Computed values

We ran hybrid DFT (HSE06) on AsNaZn (P4/nmm, tetragonal) and found that its cell volume per atom is 20 Å³ per atom. When Cu3Sn (I4/mmm) is calculated with DFT (r2SCAN), the DOS near E_F (about ±0.2 eV) is 0.223 states/eV per atom. When ordered HfTe0.5Se0.5S4 (P-1, triclinic) is calculated with vdW-DF3-opt2, the cell volume per atom is 23 Å³ per atom. When Cu3NaSSe (P3m1, trigonal) is calculated with DFT-PBEsol (remark: doubtful), the average ε_∞ is 7.694 and the mean long-wavelength refractive index is 2.774. When OsRh2Ta (P4/mmm, tetragonal) is calculated with PBEsol+SOC, the DOS near E_F (about ±0.2 eV) is 0.702 states/eV per atom. We ran r2SCAN+D3(BJ)-ATM on LiO (P4_2/mnm, tetragonal) (remark: without LO-TO splitting) and found that its top zone-centre optical mode is 880 1/cm. In the lab, LiO (P63/mmc) shows a highest zone-centre phonon of 788 cm⁻¹ (powder, Raman). We ran hybrid DFT (HSE06) on ordered Ge0.25Si0.75 (P-6m2, hexagonal) and found that its computed band gap is 0.9 eV. We ran DFT-PBEsol on ordered Hf1.5Zr0.5OS (P3m1, trigonal) and found that its stiffness matrix element C33 is 281.2 GPa, its stiffness matrix element C44 is 123.6 GPa, its Poisson's ratio (Voigt–Reuss–Hill average) is 0.289, its longitudinal wave velocity of the polycrystalline aggregate is 5.372 km/s, its polycrystalline transverse sound velocity is 2.927 km/s and its Debye temperature from elastic wave velocities is 403.7 K. We ran MACE-MPA-0 (machine-learned potential) on GeMg2Te4 (I-42m, tetragonal) (remark: without LO-TO splitting) and found that its top zone-centre optical mode is 230 1/cm. When Ni4SbZn (C2/m, monoclinic) is calculated with PBEsol+DMFT, the computed band gap is 0.0 eV. When N2OTi2 (I4/mmm, tetragonal) (at the lattice parameters of Zr2N2O) is calculated with DD-r2SCANH, the computed band gap is 1.9 eV. We ran HSEsol on ScTiCu4In2 (P4/mmm) and found that its computed band gap is 0.0 eV.